Simulation summary

We ran r²SCAN on ZnAl2S4 in Fd-3m and found that its lowest optical phonon at the zone centre (negative if imaginary) is 126.3 cm⁻¹.
When cubic diamond (carbon) ((001) in-plane biaxial strain of -1%) is calculated with GFN1-xTB (tight binding), the lowest optical phonon at the zone centre (negative if imaginary) is 1337 cm⁻¹.
We ran r²SCAN on hexagonal ZrN (zirconium nitride) in P6$_{3}$/mmc (-3% strain along [1$\bar{1}$00], no Poisson relaxation) and found that its lowest optical phonon at the zone centre (negative if imaginary) is 181.3 cm⁻¹.
When trigonal Zn$_{3}$SSe$_{2}$ in P3m1 is calculated with PBE, the lowest optical phonon at the zone centre (negative if imaginary) is 51.57 cm⁻¹.
We ran rev-vdW-DF2 on K2PdCl4 in P4/mmm (+1.5% biaxial strain in the (001) plane) and found that its lowest optical phonon at the zone centre (negative if imaginary) is 80.81 cm⁻¹.
We ran SevenNet-l3i5 (machine-learned potential) on tetragonal Ni$_{9}$Al$_{2}$Ge in P4/mmm and found that its lowest optical phonon at the zone centre (negative if imaginary) is 97.25 cm⁻¹.
When RuIrCuAg in P4mm is calculated with SevenNet-l3i5 (machine-learned potential), the lowest optical phonon at the zone centre (negative if imaginary) is 77.22 cm⁻¹.
When tetragonal BaAl$_{4}$ in I4/mmm (6 GPa) is calculated with optB88-vdW, the lowest optical phonon at the zone centre (negative if imaginary) is 72.36 cm⁻¹.
When rhombohedral HgSnCO in R3m (applied [1$\bar{1}$00]–[0001] shear of +3.6%) is calculated with WC, the lowest optical phonon at the zone centre (negative if imaginary) is 35.33 cm⁻¹.
We ran LDA on rutile TiO2 in P42/mnm (+1.5% biaxial strain in the (001) plane) and found that its lowest optical phonon at the zone centre (negative if imaginary) is 103.4 cm⁻¹.
We ran r2SCAN+D3(BJ) on rhombohedral tungsten disulfide ((0001) in-plane biaxial strain of -2.25%) and found that its lowest optical phonon at the zone centre (negative if imaginary) is 305.4 cm⁻¹, its mean electronic relative permittivity is 10.51, its long-wavelength refractive index (mean over directions) is 3.242 and its birefringence (extraordinary less ordinary index) is -1.199. In experiments on WS2 (P63/mmc), the size of the birefringence is 1.31 (roughly, optically negative, for light of 1,550 nm, by spectroscopic ellipsometry, on exfoliated multilayer flakes). In experiments on unstrained WS2 (3R, R3m), the electronic permittivity is 19 (in the basal plane, 298 K, derived from reflectance at 0.83 um). In experiments on unstrained WS2 (layered, uniaxial, P63/mmc), the refractive index is 2.44 (at 1550 nm, along c, spectroscopic ellipsometry).
When trigonal Sr$_{2}$SiMnO$_{6}$ in P$\bar{3}$m1 is calculated with PBEsol (remark: not the ground state), the lowest optical phonon at the zone centre (negative if imaginary) is -55.81 cm⁻¹.
When tetragonal BaCaNb$_{2}$O$_{6}$ in P4/mmm is calculated with r²SCAN, the lowest optical phonon at the zone centre (negative if imaginary) is -73.08 cm⁻¹.
When tetragonal Fe$_{2}$PtPd$_{5}$ in P4/mmm is calculated with PET-OMat-S (machine-learned potential), the lowest optical phonon at the zone centre (negative if imaginary) is 95.88 cm⁻¹.
When L12 Pt$_{3}$Ag in Pm$\bar{3}$m is calculated with PET-OMAD-S (machine-learned potential), the lowest optical phonon at the zone centre (negative if imaginary) is 122.8 cm⁻¹.
We ran PET-OMAD-S+D3(BJ) (machine-learned potential) on monoclinic SnGeS$_{2}$Se$_{2}$ in Pm (uniaxial strain ∥ [001]: +1.6%) and found that its lowest optical phonon at the zone centre (negative if imaginary) is 79.18 cm⁻¹.
When orthorhombic MgZnSeTe in Pmm2 (under biaxial strain of +1.5% in the (001) plane, other dimensions fixed) is calculated with WC, the lowest optical phonon at the zone centre (negative if imaginary) is 60.09 cm⁻¹.
We ran PBE on trigonal Cd$_{3}$S$_{2}$Se in P3m1 (under biaxial strain of -3% in the (0001) plane, other dimensions fixed) and found that its lowest optical phonon at the zone centre (negative if imaginary) is 29.78 cm⁻¹.
We ran PBE on monoclinic Si$_{2}$GeO$_{6}$ in C2 ((010) in-plane biaxial strain of +1.6%) and found that its lowest optical phonon at the zone centre (negative if imaginary) is 106.9 cm⁻¹.
We ran PBE on trigonal MgZnO$_{2}$ in P3m1 (-1.5% strain along [1$\bar{1}$00], no Poisson relaxation) and found that its lowest optical phonon at the zone centre (negative if imaginary) is 127.5 cm⁻¹ and its mean electronic relative permittivity is 3.743.
When GeSb2Se4 in I-4m2 is calculated with PET-OMat-S (machine-learned potential), the lowest optical phonon at the zone centre (negative if imaginary) is -131.9 cm⁻¹.
We ran PBEsol on cinnabar mercury telluride ((0001) in-plane biaxial strain of +1.5%) and found that its lowest optical phonon at the zone centre (negative if imaginary) is 21.09 cm⁻¹.
When alpha-quartz silica in P3$_{2}$21 is calculated with PBEsol, the lowest optical phonon at the zone centre (negative if imaginary) is 121.3 cm⁻¹, the mean electronic relative permittivity is 2.481, the long-wavelength refractive index (mean over directions) is 1.575 and the birefringence (extraordinary less ordinary index) is 0.009. In experiments on it, the electronic permittivity is 2.4 (α-quartz), the refractive index is 1.553 (quartz, at 589.3 nm, 293 K) and the size of the birefringence is 0.00906 (quartz, single crystal, at 632.8 nm).
We ran r²SCAN on trigonal SiGe in P$\bar{3}$m1 and found that its lowest optical phonon at the zone centre (negative if imaginary) is 83.78 cm⁻¹.